rhombohedral Mn₃TiO₆ (space group R3) by DFT (PBE) -> max. atomic spin moment ms 4.188 μB
monoclinic NbTaTi₂N₄ (space group P2/m) by vdW-DF-cx -> density of states within about 0.2 eV of the Fermi energy 0.422 states/eV per atom
FeNiB2 (space group Amm2) by DFT (PBEsol) -> density of states within about 0.2 eV of the Fermi energy 0.458 states/eV per atom, average Fermi velocity 3.003 10⁵ m/s, spin polarisation of the electronic states near the Fermi level 5.80 %, max. atomic spin moment ms 0.939 μB
monoclinic GaCuSSe (space group Cc) by DFT (PBEsol) -> cell length a 7.676 Å, b-axis lattice constant 7.677 Å, cell length c 6.590 Å, mass density 5.115 g/cm3, average distance from each atom to its closest neighbor 2.303 Å, angle β between the conventional lattice vectors a and c 125.2 °
tetragonal NbTiSr₂O₆ (space group P4/mmm) by DFT (PBEsol) (remark: doubtful: it includes the strain energy of another functional's geometry) -> formation energy -3.14 eV atom⁻¹
cubic ZrPbO₃ by hybrid DFT (HSE06) -> calculated smallest valence-to-conduction band gap at the same k-point 3.488 eV
monoclinic GeSi₃O₈ (space group C2), -1.6% uniaxial strain along [100] by PET-OMat-S+D3(BJ) (machine-learned potential) -> V/N 13.8 Å3/atom
Ta2O5 (space group Cmmm) by DFT (PBEsol) -> V/N 13.7 Å3/atom; vs measured: Ta2O5 (Pmmm): volume 12.73 Å³/atom (diffraction)
tetragonal SnMnIn₂Te₄ (space group I4̄2m) by LAK -> magnetization M 0.00 μB per atom
tetragonal SrLi₄N₂ (space group I4₁/amd) by HSEsol -> calculated smallest valence-to-conduction band gap at the same k-point 2.135 eV
monoclinic MnMg₃O₄ (space group C2/m), +0.75% uniaxial strain along [001] by DFT (PBEsol) -> longest Mg bond length in the first coordination shell 2.144 Å, average transverse strain -0.171 %
tetragonal SiGeO₄ (space group I4₁md), -2% uniaxial strain along [001] by DFT (PBEsol) -> average transverse strain 0.693 %
monoclinic Ni₂Pt₂GeSi₃ (space group Pm), -1% biaxial strain in the (100) plane by DFT (PBE) -> cell length a 5.502 Å, b-axis lattice constant 3.467 Å, cell length c 5.883 Å, mass density 9.833 g/cm3, average distance from each atom to its closest neighbor 2.341 Å, shortest center-to-vertex distance in the Pt coordination polyhedron 2.380 Å
SnSiGeO6 (space group P1), -1.5% biaxial strain in the (001) plane by DFT (r2SCAN) -> V/N 14.0 Å3/atom
orthorhombic MoNbO₅ (space group Amm2) by DFT (PBEsol) -> V/N 13.4 Å3/atom
orthorhombic VAlS₄ (space group Cmmm) by DFT (PBE) -> formation energy -0.76 eV atom⁻¹
tetragonal Fe₂MgB₂ (space group I4/mmm) by DFT (PBE) (remark: not the ground state) -> density of states within about 0.2 eV of the Fermi energy 0.437 states/eV per atom, spin polarisation of the electronic states near the Fermi level -40.98 %, max. atomic spin moment ms 1.314 μB
tetragonal Ni₂FeMn (space group P4/mmm) by DFT (PBEsol) -> density of states within about 0.2 eV of the Fermi energy 0.803 states/eV per atom, average Fermi velocity 3.510 10⁵ m/s, spin polarisation of the electronic states near the Fermi level -37.35 %, max. atomic spin moment ms 3.293 μB
tetragonal MgCd₂Se₃ (space group I4̄m2) by DFT (PBEsol) -> V/N 27.5 Å3/atom
tetragonal AlGaIn₂P₄ (space group P4̄m2), +1% biaxial strain in the (001) plane by DFT (PBEsol) -> me* 0.12 m_e
trigonal WVSe₂Te₂ (space group P3m1) by rev-vdW-DF2 -> V/N 22.8 Å3/atom
fluorite TiO₂ (space group Fm3̄m) by GFN1-xTB (tight binding) -> energy relative to the P6422 phase 248.2 meV per atom
cubic SnZrBa₂O₆ (space group Fm3̄m), +3.6% shear strain between [001] and [110] by rev-vdW-DF2 (remark: doubtful) -> mh* (harmonic average over directions) 1.236 m_e
hexagonal Ru₃Ge₂ (space group P6̄m2) by PET-OMat-S (machine-learned potential) -> elastic tensor component C11 227.7 GPa, elastic tensor component C12 218.3 GPa, elastic tensor component C13 128.0 GPa, elastic tensor component C33 320.2 GPa, elastic tensor component C44 -6.74 GPa
ScAlO3 (space group C2/m), +1.5% biaxial strain in the (001) plane by DFT (PBEsol) -> V/N 11.5 Å3/atom; vs measured: unstrained ScAlO3 (Pnma): volume 9.30 Å³/atom (diffraction)
monoclinic Zn₅MgO₆ (space group Cm) by DFT (PBEsol) -> V/N 11.9 Å3/atom
tetragonal TaAlBa₂O₆ (space group P4/mmm) by DFT (PBE) -> calculated smallest valence-to-conduction band gap at the same k-point 1.380 eV
ZnCaCl₄, nanosheet by revPBE+D3 -> CBM depth below vacuum 3.66 eV
MoSeS (space group C2/m), -2% biaxial strain in the (100) plane by PBE+D3(BJ) -> longest Mo bond length in the first coordination shell 2.520 Å, strain along the (100) plane normal 0.794 %
CuMn2BiSe4 (space group Cm) by DFT (PBEsol) -> formation energy -0.22 eV atom⁻¹
CsLaZr2O6 (space group Amm2), -2% uniaxial strain along [010] by DFT (PBE) (remark: doubtful) -> me* 0.77 m_e
C54-TiSi₂, +1% biaxial strain in the (001) plane by SevenNet-l3i5 (machine-learned potential) -> V/N 14.4 Å3/atom; vs measured: unstrained TiSi2 (Fddd): volume 14.14 Å³/atom (diffraction)